Simulation summary

At the PET-OMAD-S (machine-learned potential) level, chalcopyrite CdGeP2 in I-42d shows a V/N of 22.1 Å³ per atom. In the lab, CdGeP2 (I-42d) shows a volume of 22.15 Å³/atom (diffraction).

According to PBEsol, Cs2AgBiBr6 in Fm-3m has a V/N of 35.1 Å³ per atom.

According to PBEsol, cubic Laves phase HfW2 (+0.5% uniaxial strain along [111]) has a V/N of 17.9 Å³ per atom. In experiments on unstrained HfW2 (Fd-3m), the volume is 18.16 Å³/atom (diffraction).

According to PET-OMAD-S (machine-learned potential), cubic ordered Na0.25Li0.75H in #221 has a V/N of 9.7 Å³ per atom.

At the SCAN level, alpha-GeTe (-3% uniaxial strain along [1-100]) shows a V/N of 26.1 Å³ per atom. Experimentally, unstrained GeTe (Fm-3m) has a volume of 27.16 Å³/atom (diffraction).

According to PBEsol+D3(BJ), rock-salt ZnO in #225 has a V/N of 9.5 Å³ per atom. Experimentally, ZnO (P63mc) has a volume of 11.90 Å³/atom (293 K, diffraction).

According to PBEsol, hexagonal NbAs in #194 has a V/N of 17.3 Å³ per atom. In experiments on NbAs (I41md), the volume is 17.39 Å³/atom (diffraction).

At the PET-OMAD-S (machine-learned potential) level, cubic ordered InSb0.25P0.75 in #215 shows a V/N of 27.5 Å³ per atom.

At the PBEsol level, double perovskite Cs2AgInBr6 shows a V/N of 32.5 Å³ per atom.

According to SCAN, tetragonal ordered CdTe0.5S0.5 in #115 has a V/N of 29.8 Å³ per atom.

At the EAM (force field) level, tetragonal TiAgAl in #107 (remark: doubtful: it relaxed to a cell whose proportions differ from the given one's by over 8%) shows a V/N of 17.4 Å³ per atom.

According to PBE, AlB2-type TaB2 (-2.4% uniaxial strain along [11-20]) has a V/N of 9.1 Å³ per atom. Experiment gives unstrained TaB2 (P6/mmm) a volume of 8.90 Å³/atom (diffraction).

At the SCAN level, cubic V3Cr in #225 shows a V/N of 12.5 Å³ per atom.

At the WC level, zinc-blende BP shows a V/N of 11.8 Å³ per atom. In experiments on it, the volume is 11.77 Å³/atom (diffraction).

According to AM05, tetragonal GaBP2 in #115 (+2% biaxial strain in the (001) plane) has a V/N of 15.9 Å³ per atom.

At the MACE-MPA-0 (machine-learned potential) level, trigonal Sc2GaN3 in #164 shows a V/N of 10.9 Å³ per atom.

According to GFN1-xTB (tight binding), anti-rutile Ti2N (+0.8% uniaxial strain along [110]) has a V/N of 12.3 Å³ per atom. When unstrained Ti2N (P42/mnm) is measured, the volume is 12.37 Å³/atom (diffraction).

At the PBEsol level, GaN (-2.25% biaxial strain in the (0001) plane) shows a V/N of 11.0 Å³ per atom. Experiment gives unstrained GaN (P63mc) a volume of 11.52 Å³/atom (diffraction).

According to r²SCAN, hexagonal ScAuGe in #186 has a V/N of 18.6 Å³ per atom. Experiment gives it a volume of 18.34 Å³/atom (diffraction).

According to PBEsol, D022 VNi3 has a V/N of 10.8 Å³ per atom. Experimentally, it has a volume of 11.31 Å³/atom (diffraction).

At the r²SCAN level, trigonal ZrSiC2 in #156 (+2.4% uniaxial strain along [11-20]) shows a V/N of 13.5 Å³ per atom.

According to PBEsol, hexagonal Na3P (+1% biaxial strain in the (0001) plane) has a V/N of 23.3 Å³ per atom. Measurements on unstrained Na3P (P63/mmc) find a volume of 23.32 Å³/atom (165 K, diffraction).

At the PBE level, rhombohedral RhAl in #166 shows a V/N of 13.6 Å³ per atom.

According to PBE, cubic ordered Ba0.75Ca0.25S in #221 has a V/N of 31.3 Å³ per atom.